DFT results

1. NiPS (P2_13, no. 198): r²SCAN elastic constant C11 223 GPa, elastic constant C12 68.7 GPa, elastic constant C44 65.1 GPa
2. CaMgPtSn (Cmc21): r²SCAN elastic constant C44 35.2 GPa, elastic constant C55 57.7 GPa, elastic constant C66 33.3 GPa
3. Hf2NiCu3Ga2 (P3m1, no. 156): r²SCAN elastic constant C11 257 GPa, elastic constant C12 117 GPa, elastic constant C13 92.6 GPa, elastic constant C33 267 GPa, elastic constant C44 72.7 GPa, elastic constant C14 12.7 GPa
4. hcp Rh (P6_3/mmc, no. 194): r²SCAN elastic constant C11 466 GPa, elastic constant C12 177 GPa, elastic constant C13 193 GPa, elastic constant C33 474 GPa, elastic constant C44 76.6 GPa
5. Y4IrGa3 (Pmm2, no. 25): r²SCAN elastic constant C11 99.7 GPa, elastic constant C12 65.3 GPa, elastic constant C13 63.6 GPa, elastic constant C22 118 GPa, elastic constant C23 55.0 GPa, elastic constant C33 126 GPa
6. La2Mg16Zn (R3m, no. 160): r²SCAN elastic constant C11 83.6 GPa, elastic constant C12 23.6 GPa, elastic constant C13 15.0 GPa, elastic constant C33 91.9 GPa, elastic constant C44 29.9 GPa, elastic constant C14 -1.3 GPa
7. Rb3V3O8 (P-3m1, no. 164): r2SCAN+U elastic constant C11 144 GPa, elastic constant C12 60.3 GPa, elastic constant C13 25.1 GPa, elastic constant C33 78.6 GPa, elastic constant C44 17.1 GPa, elastic constant C14 -5.1 GPa
8. rock salt RbCl (Fm-3m, no. 225): r2SCAN+rVV10 elastic constant C11 46.5 GPa, elastic constant C12 4.6 GPa, elastic constant C44 4.4 GPa; vs experiment: C11 36.45 GPa (rock salt, single crystal), C12 6.12 GPa (cubic, single crystal, 300 K), C44 4.7 GPa (295 K)
9. HoRuGe (Pnma, no. 62): r²SCAN elastic constant C44 56.9 GPa, elastic constant C55 45.8 GPa, elastic constant C66 68.3 GPa
10. WRh7 (Fm-3m, no. 225): r²SCAN elastic constant C11 468 GPa, elastic constant C12 210 GPa, elastic constant C44 208 GPa
11. TiTeSe (P21/m): r2SCAN+rVV10 elastic constant C11 92.0 GPa, elastic constant C12 23.6 GPa, elastic constant C13 12.9 GPa, elastic constant C22 91.1 GPa, elastic constant C23 12.8 GPa, elastic constant C33 28.0 GPa
12. BaHgSn (P6_3/mmc, no. 194): r²SCAN elastic constant C11 88.3 GPa, elastic constant C12 26.6 GPa, elastic constant C13 18.8 GPa, elastic constant C33 44.1 GPa, elastic constant C44 22.3 GPa